Rh (Fm-3m) by DFT (LDA) -> aggregate shear modulus 181 GPa, effective isotropic Young modulus Y 457 GPa, isotropic Poisson ratio ν 0.261, elastic stiffness constant C11 500 GPa, elastic stiffness constant C12 229 GPa, elastic stiffness constant C13 229 GPa; vs measured: shear modulus 153 GPa, Young's modulus 372 GPa (298 K), Poisson's ratio 0.26 (polycrystal, 295 K), C11 413 GPa (single crystal), C12 193.5 GPa (single crystal, 300 K)
BeSO4 (I-4) by r²SCAN+D3 -> a-axis length 4.435 Å, c-axis length 6.908 Å; vs measured: a = 4.49, c = 6.9 Å (diffraction)
K4Nb2S11 (Pca2_1, no. 29) by MS2 -> computed E_gap 1.69 eV
KV4O10 (Cmcm, no. 63) by vdW-DF2 -> ΔH_f -2.65 eV/atom